Computed values

Formula & Space group & Case & Theory & Remark & Result & observed \\
\hline
CdZn3STe3 & Pm & neutral S-on-Te antisite (site 1 of 3), 32-atom cell & HSE06 & - & calculated largest gap near E_F 1.676 eV; calculated E_gap (HOMO-LUMO) 1.676 eV & - \\
CuC2N3 & Cmcm & F substituting for N (next to 1 C), 4.17% F & HSE06+D3(BJ) & - & calculated largest gap near E_F 3.404 eV; calculated E_gap (HOMO-LUMO) 3.404 eV & - \\
In3AlP3Sb & Cm & - & PBEsol & - & calculated largest gap near E_F 0.328 eV; calculated E_gap (HOMO-LUMO) 0.328 eV & - \\
SnGeSi & I-4m2 & - & HSE06 & - & calculated largest gap near E_F 0.835 eV; calculated E_gap (HOMO-LUMO) 0.835 eV & - \\
cubic SrTiO3 & Pm-3m & substitutional nickel on the titanium site, with 25% nickel & B3PW91 & - & calculated largest gap near E_F 1.969 eV; calculated E_gap (HOMO-LUMO) 1.969 eV & undoped SrTiO3 (Pm-3m): band gap 3.2 eV (298 K) \\
InAl3N4 & Cmmm & substitutional cadmium on the indium site, 1-in-4 replacement & r2SCAN-L & - & calculated largest gap near E_F 3.145 eV; calculated E_gap (HOMO-LUMO) 0.000 eV & - \\
Sr4IrO6 & R-3c & substitutional niobium on the iridium site, 1-in-4 replacement & r2SCAN+D3(BJ)-ATM & - & calculated largest gap near E_F 1.870 eV; calculated E_gap (HOMO-LUMO) 0.000 eV & - \\
Lu2AlNbO7 & Cm & - & mBEEF & - & calculated largest gap near E_F 4.590 eV; calculated E_gap (HOMO-LUMO) 4.590 eV & - \\
RbMgH2F & P4/mmm & substitutional strontium on the rubidium site, 1-in-8 replacement & PBEsol+D3(BJ) & - & calculated largest gap near E_F 2.432 eV; calculated E_gap (HOMO-LUMO) 0.000 eV & - \\
Rb2KTlBr4 & P2/m & neutral Tl-on-K antisite, 32-atom cell & r2SCAN & - & calculated largest gap near E_F 4.049 eV; calculated E_gap (HOMO-LUMO) 4.049 eV & - \\
BaSrAgSb & F-43m & - & B3LYP & - & calculated largest gap near E_F 1.057 eV; calculated E_gap (HOMO-LUMO) 1.057 eV & - \\
Ga4Al2AsSb5 & P1 & substitutional tin on the gallium site (site 2 of 4), 1-in-12 replacement & HSE06 & - & calculated largest gap near E_F 0.218 eV; calculated E_gap (HOMO-LUMO) 0.000 eV & - \\
CaPtF6 & R-3 & substitutional magnesium on the calcium site, 1-in-4 replacement & HSE06 & - & calculated largest gap near E_F 4.337 eV; calculated E_gap (HOMO-LUMO) 4.337 eV & - \\
InGaAlP3 & P2_1 & substitutional mercury on the indium site, 1-in-8 replacement & r2SCAN & - & calculated largest gap near E_F 1.684 eV; calculated E_gap (HOMO-LUMO) 0.000 eV & - \\
SrCaTi2O6 & Pmc21 & Br substituting for O (site 4 of 4), 1 in 24 & HSE06 & - & calculated largest gap near E_F 3.631 eV; calculated E_gap (HOMO-LUMO) 0.000 eV & - \\
2H delafossite AgAlO2 & - & substitutional platinum on the aluminum site, with 12.5% platinum & HSE06 & - & calculated largest gap near E_F 2.187 eV; calculated E_gap (HOMO-LUMO) 0.000 eV & AgAlO2 (Pna21): optical gap 2.8 eV (give or take 0.1, at an unstated temperature, by diffuse reflectance, on a powder) \\
InAlP2 & Pm & - & PBEsol & - & calculated largest gap near E_F 1.455 eV; calculated E_gap (HOMO-LUMO) 1.455 eV & Al0.5In0.5P (alloy, F-43m): smallest direct gap 2.61 eV (film, 6e+17 carriers per cm³, p-type cladding layer in laser structure, photoreflectance) \\
γ-Si3N4 & - & - & HSE06 & - & calculated largest gap near E_F 4.766 eV; calculated E_gap (HOMO-LUMO) 4.766 eV & band gap 5.05 eV (γ, spinel, direct) \\
KMnF2Cl2 & C2/m & neutral potassium vacancy, periodic cell with 24 atoms & HSE06 & not the ground state; doubtful: the run may have ended in a false, metastable or unconverged electronic or spin state & calculated largest gap near E_F 1.616 eV; calculated E_gap (HOMO-LUMO) 0.000 eV & - \\
BaAg2GeSeTe3 & P1 & - & PBEsol & - & calculated largest gap near E_F 0.269 eV; calculated E_gap (HOMO-LUMO) 0.112 eV & - \\
Ca2LuSbO6 & R-3 & - & r2SCAN+D3(BJ)-ATM & - & calculated largest gap near E_F 4.476 eV; calculated E_gap (HOMO-LUMO) 4.476 eV & - \\
Cd7S6Se & R3m & substitutional zinc on the cadmium site (site 1 of 7), 1-in-21 replacement & r2SCANh & - & calculated largest gap near E_F 1.779 eV; calculated E_gap (HOMO-LUMO) 1.779 eV & - \\
RaB2SnO6 & R-3 & substitutional nitrogen on the oxygen site, 1-in-18 replacement & PBEsol & doubtful & calculated largest gap near E_F 2.148 eV & - \\
Ba2Rh8SO15 & R3m & - & LDA & - & calculated largest gap near E_F 0.896 eV; calculated E_gap (HOMO-LUMO) 0.000 eV & - \\